Simulation summary

r²SCAN run on CoNi6Ga intermetallic (No. 166) finished: atomic volume = 10.8 Å3/atom
r²SCAN run on NbSn intermetallic (No. 198) finished: atomic volume = 20.2 Å3/atom
r2SCAN+rVV10 run on Zn2MnWS6 (C2/m) finished: atomic volume = 18.8 Å3/atom
revTPSS run on ScNbFe3Ni (R3m) finished: atomic volume = 13.0 Å3/atom
r²SCAN run on yttrium titanium boride Y2Ti3B2 (No. 10) finished: atomic volume = 18.0 Å3/atom
r²SCAN run on Ba5GeN2 (No. 139) finished: atomic volume = 28.5 Å3/atom
r²SCAN run on dysprosium cobalt boride DyCo4B (No. 191) finished: atomic volume = 12.2 Å3/atom
r²SCAN run on strontium tantalum oxide SrTa3O4 (No. 11) finished: atomic volume = 15.1 Å3/atom
r²SCAN run on NbMn3Al8 intermetallic (No. 47), without spin polarization finished: atomic volume = 13.8 Å3/atom
r²SCAN run on GeInO (No. 132) finished: atomic volume = 20.4 Å3/atom
r²SCAN run on strontium chromium ruthenium oxide Sr2CrRuO6 (No. 148) finished: atomic volume = 11.7 Å3/atom
r2SCAN+rVV10 run on IrO7Sb2 (No. 62), without spin polarization finished: atomic volume = 11.2 Å3/atom
r²SCAN run on Ba2CaRuSb3 (P-1) finished: atomic volume = 34.5 Å3/atom
r2SCAN+U run on ScTiRuO6 (Pmn21) finished: atomic volume = 11.2 Å3/atom
r2SCAN+rVV10 run on In2Ge3Sb2 (Imm2) finished: atomic volume = 29.3 Å3/atom
HSE run on Cs2AgVSe4 (Fddd) finished: atomic volume = 49.7 Å3/atom
r²SCAN run on VWSn2 (Cmmm) finished: atomic volume = 20.6 Å3/atom
r2SCAN+U run on Lu2NiO4 (P21/c) finished: atomic volume = 12.3 Å3/atom
r²SCAN run on titanium germanide TiGe (No. 63), without spin polarization finished: atomic volume = 16.0 Å3/atom
r2SCAN+rVV10 run on tin iridium sulfide SnIrS4 (No. 10) finished: atomic volume = 20.8 Å3/atom
r²SCAN run on half-Heusler CoSbV finished: atomic volume = 16.4 Å3/atom
r2SCAN+U run on barium copper iron oxide BaCuFeO3 (No. 7) finished: atomic volume = 16.1 Å3/atom
r2SCAN+U run on O10P2SrV2 (No. 43) finished: atomic volume = 11.5 Å3/atom [experiment: volume = 11.50 Å³/atom (293 K, diffraction)]
r²SCAN run on YMn3Ga2 intermetallic (No. 191) finished: atomic volume = 17.6 Å3/atom
r²SCAN run on holmium copper oxide Ho2CuO4 (No. 64) finished: atomic volume = 12.3 Å3/atom
r2SCAN+rVV10 run on S2Se2ThZr (No. 10) finished: atomic volume = 28.1 Å3/atom
r²SCAN run on Cs3O8Sb3 (No. 164) finished: atomic volume = 20.7 Å3/atom
r²SCAN run on Ni2Pd6Te (Immm) finished: atomic volume = 14.9 Å3/atom
r2SCAN+rVV10 run on GeTaS4 (C2/m) finished: atomic volume = 23.0 Å3/atom
r²SCAN run on monoclinic O8P2Pb3 finished: atomic volume = 14.3 Å3/atom [experiment: volume = 13.93 Å³/atom (diffraction)]
r2SCAN+U run on bismuth nickel manganese oxide Bi2NiMnO6 (No. 146) finished: atomic volume = 11.8 Å3/atom
r²SCAN run on TlAgS2 (P2/c) finished: atomic volume = 25.7 Å3/atom